Computed values

## Sr2IrO4 in P4/mmm, -3% biaxial strain in the (100) plane
HSE06 results
calculated band gap: 1.74 eV
measured: unstrained Sr2IrO4 (I41/acd): band gap = 0.62 eV (charge gap)

## COS in R3m, rhombohedral
r2SCAN-L results
hole mass (harmonic mean over directions): 4.817 m_e

## Ta2CrGe3C6 in P3m1, trigonal
MACE-MPA-0 (machine-learned potential) results
elastic constant C44: 48.43 GPa
Poisson's ratio (Hill average): 0.321
longitudinal speed of sound in a polycrystal: 5.652 km/s
transverse speed of sound in a polycrystal: 2.900 km/s
elastic Debye temperature: 415.3 K

## FeIr4AgGa2 intermetallic in P4/mmm, tetragonal
PBEsol results
formation energy: -0.05 eV per atom

## tantalum germanide (TaGe2) in Pnma, orthorhombic
HSE06 results
volume: 16.8 Å³ per atom
measured: TaGe2 (P6222): volume = 15.79 Å³/atom (diffraction)

## indium gallium zinc oxide (InGaZnO4) in R3m, rhombohedral, [11-20]–[1-100] shear strain: +3%
r2SCAN results
remark: doubtful
hole mass (harmonic mean over directions): 1.234 m_e

## Ti2Mo2C3 in R-3m
PET-OMat-S (machine-learned potential) results
shear modulus (Hill average): 65.80 GPa
Young's modulus (Hill average): 177.2 GPa
elastic constant C11: 380.9 GPa
elastic constant C12: 159.6 GPa
elastic constant C13: 129.2 GPa
elastic constant C33: 218.3 GPa

## cesium scandium iodide (Cs2ScI5) in P4/mmm, tetragonal, +1.5% strain along [001], no Poisson relaxation
LAK results
energy relative to the unstrained cell: 1.050 meV/atom
uniaxial stress, positive in tension: 0.479 GPa